Simulation summary

Compound; Space group; Case; Theory; Remark; Result; experiment
calcium gallate; Fd-3m, no. 227; -; LDA (VWN); -; conduction-band effective mass 0.30 m_e; -
RhPdZnGa; P4mm; -; BEEF-vdW; -; formation energy per atom -0.58 eV per atom; -
RhPd5; P4/mmm; -3% biaxial strain in the (100) plane, other dimensions held; HSE06; -; wavenumber of the lowest-lying optical phonon at the Brillouin zone centre (negative if imaginary) 73.45 cm^-1; -
ZrIrCoAl; F-43m; +2.4% biaxial strain in the (001) plane; BEEF-vdW; -; volume 15.7 A^3/atom; -
C2WZr2; R3m, no. 160; -; PET-OMat-S (machine-learned potential); -; wavenumber of the lowest-lying optical phonon at the Brillouin zone centre (negative if imaginary) 106.2 cm^-1; -
FeIr3; P2/m, no. 10; -; PBEsol+SOC; -; "D(E) averaged from about 0.4 eV below to about 0.4 eV above E_F 1.055 states/eV per atom; maximum atom-resolved spin moment 2.633 Bohr magnetons; maximum absolute site-resolved orbital moment m_orb 0.096 Bohr magnetons"; -
Al2Ga2P3As; P3m1; -; LDA; -; computed minimum direct energy gap 1.331 eV; -
B2CaRh2; Fddd, no. 70; -; r²SCAN; -; formation energy per atom -0.70 eV per atom; -
chalcopyrite silver aluminum sulfide; -; -; PET-MAD-S 1.6 (machine-learned potential); -; volume 21.3 A^3/atom; volume 20.80 Å³/atom (diffraction)
Al4As3In2P3; P3m1, no. 156; (0001) biaxial strain, ε = +2%; HSE06; without LO-TO splitting; highest optical phonon frequency at Γ 457 cm^-1; -
AsBr6Li2Na; R-3, no. 148; -; PBEsol; -; ε(0) 11.9; -
CaClCs2I3; Immm, no. 71; -; PBEsol; -; volume 44.4 A^3/atom; -
F2SeTh; Pmmn, no. 59; -; PBEsol; -; "reciprocal of the direction-averaged inverse hole effective mass 0.483 m_e; Voigt–Reuss–Hill shear modulus 43.87 GPa; Young's modulus (Voigt–Reuss–Hill average) 116.7 GPa; Poisson's ratio (Hill) 0.330; polycrystalline P-wave velocity 4.490 km s⁻¹"; -
BaMnP2Rh; I-4m2, no. 119; -; MACE-MPA-0 (machine-learned potential); -; bulk modulus B 63 GPa; -
H4PdSr; Immm, no. 71; +3% shear, axes [001] and [100]; GW (G0W0@PBEsol); -; computed minimum direct energy gap 3.084 eV; -
CrGa2; P6/mmm; -; HISS; without LO-TO splitting; highest optical phonon frequency at Γ 229 cm^-1; -